Simulation summary

| compound | symmetry | system | method | remark | volume [Å³/atom] | experimental value |
|---|---|---|---|---|---|---|
| MnHgO2 | P6_3/mmc | - | PBE+U | - | 14.5 | - |
| KAs4O6I | P6/mmm | - | MACE-MPA-0 (machine-learned potential) | - | 20.1 | volume 18.35 Å³/atom (diffraction) |
| Co2ZrSi2 | I4/mmm | - | PBE | - | 13.6 | - |
| Li2AgPd | Fm-3m | - | PET-MAD-S 1.6 (machine-learned potential) | - | 14.0 | - |
| ZrTiO4 | P-4m2 | - | PBEsol | - | 10.4 | - |
| Mn3CuAu2Sn2 | Amm2 | ε_[100] = +1%, uniaxial | vdW-DF-C09 | - | 16.1 | - |
| AlB5P6 | Amm2 | - | LDA | - | 16.5 | - |
| Zr3CN2 | C2/m | - | PBE | - | 12.4 | - |
| AgCu | P4/mmm | +3% uniaxial strain along [001] | EAM (force field) | - | 14.8 | - |
| Ta3Nb3Ru2C4 | P-3m1 | ε_[1-100] = -2%, uniaxial | MACE-MPA-0 (machine-learned potential) | - | 13.1 | - |
| BST50 (BaSrTi2O6) | Pm | (001) plane strained biaxially by +1.2% | CHGNet 0.3.0 (machine-learned potential) | doubtful | 13.0 | - |
| Cd2HgS3 | I-4m2 | +2% biaxial strain in the (001) plane | Stillinger-Weber (force field) | - | 25.5 | - |